Computed values

[r²SCAN+rVV10] MgHfN2 [No. 166], on the lattice of MgTiN2: theoretical Eg (direct) = 2.308 eV
[HSE06+D3] GeBr4 [No. 121]: theoretical Eg (direct) = 4.532 eV
[DD-RSH-CAM] BiCuO2 [P63/mmc]: theoretical Eg (direct) = 3.424 eV
[HSE06] HfTiSnO6 [No. 149], at 3 GPa: theoretical Eg (direct) = 4.185 eV
[GFN1-xTB (tight binding)] zinc-blende BP [F-43m], -3.6% biaxial strain in the (111) plane, other dimensions held: theoretical Eg (direct) = 2.680 eV [lab value: BP (F-43m): smallest direct gap = 4.25 eV (film, photo- and electroreflectance)]
[HSE06] CsAcTe2 [No. 194]: theoretical Eg (direct) = 2.963 eV
[HSE06] BaCN2 [No. 166], +1% biaxial strain in the (0001) plane: theoretical Eg (direct) = 5.038 eV, strain energy = 0.785 meV per atom, average in-plane stress (tensile positive) = 0.727 GPa
[HSE06] CsAgO2 [No. 15]: theoretical Eg (direct) = 3.098 eV
[PBEsol+U] Ti3CO8 [P1]: theoretical Eg (direct) = 3.619 eV
[HSE06] C [No. 227], +1.2% biaxial strain in the (110) plane: theoretical Eg (direct) = 6.658 eV [lab value: unstrained C (diamond, Fd-3m): smallest direct gap = 7.3 eV (Γ25'v to Γ15c)]
[PBEsol] CsBrF2 [No. 58], at 4 GPa: theoretical Eg (direct) = 3.452 eV
[DSH+SOC] Ba3As2O8 [No. 166]: theoretical Eg (direct) = 8.452 eV
[r²SCAN0] YAl3Si2O10 [Pnn2]: theoretical Eg (direct) = 7.603 eV
[HLE16] TiSnS4 [No. 156], -3% biaxial strain in the (0001) plane, other dimensions held: theoretical Eg (direct) = 0.528 eV
[HSE06] chalcopyrite AgGaSe2: theoretical Eg (direct) = 1.420 eV [lab value: band gap = 1.83 eV (direct)]
[QSGW] Al2CS [No. 115]: theoretical Eg (direct) = 2.888 eV
[GW (G0W0 from PBE)] BN [No. 194], started as NiAs type: theoretical Eg (direct) = 5.887 eV [lab value: BN (hexagonal (h-BN), P63/mmc): smallest direct gap = 6.45 eV (film, doped, 300 K, photocurrent excitation spectroscopy)]
[SOGGA11-X] ordered AlP0.25As0.75 [No. 25]: theoretical Eg (direct) = 3.909 eV
[HISS+SOC] Sc2CF2 MXene [P-3m1], on the lattice of In2CF2: theoretical Eg (direct) = 3.107 eV
[HSE06] ordered Ba0.5Sr0.5Te [No. 160]: theoretical Eg (direct) = 2.968 eV
[HSE06] Zn4InGaO7 [No. 194], -2.4% biaxial strain in the (11-20) plane: theoretical Eg (direct) = 2.822 eV
[r²SCAN+SOC] ScAs3Se2Te4 [R3m]: theoretical Eg (direct) = 0.362 eV
[HSE06] MgCd2HgS4 [No. 121], +1% biaxial strain in the (001) plane: theoretical Eg (direct) = 2.118 eV
[PBEsol] thortveitite-type In2Ge2O7 [No. 12], +0.5% biaxial strain in the (001) plane: theoretical Eg (direct) = 1.950 eV [lab value: unstrained In2Ge2O7 (C2/m): band gap = 4.43 eV]
[PBEsol] Lu2O2Te [No. 164]: theoretical Eg (direct) = 0.333 eV
[r²SCAN+D4] cubic perovskite RbMgCl3, +0.5% biaxial strain in the (110) plane: theoretical Eg (direct) = 5.571 eV
[HSEsol] PbZn3TeSSe2 [Cm]: theoretical Eg (direct) = 2.393 eV
[HSE06@PBE] SrZn2P2 [P-3m1], at 12 GPa: theoretical Eg (direct) = 2.143 eV [lab value: SrZn2P2 (P-3m1) at ambient pressure: smallest direct gap = 1.89 eV (powder, diffuse reflectance)]
[HSE06] MgHg4S4Se [No. 160], +1.6% biaxial strain in the (0001) plane: theoretical Eg (direct) = 0.728 eV, strain energy = 4.103 meV per atom, average in-plane stress (tensile positive) = 1.569 GPa
[DD-r²SCANH] BSeF [No. 38]: theoretical Eg (direct) = 4.923 eV
[DD-r²SCANH] 2H-SiC, +3% shear strain between [1-100] and [11-20]: theoretical Eg (direct) = 5.337 eV [lab value: unstrained SiC (3C, F-43m): smallest direct gap = 5.8 eV (X5v-X1c critical point transition, assigned with band calculation, reflectivity)]
[HSE06] Ba3Lu4O9 [No. 155], -1% biaxial strain in the (0001) plane: theoretical Eg (direct) = 4.755 eV [lab value: unstrained Ba3Lu4O9 (R3): band gap = 5.64 eV (powder, diffuse reflectance)]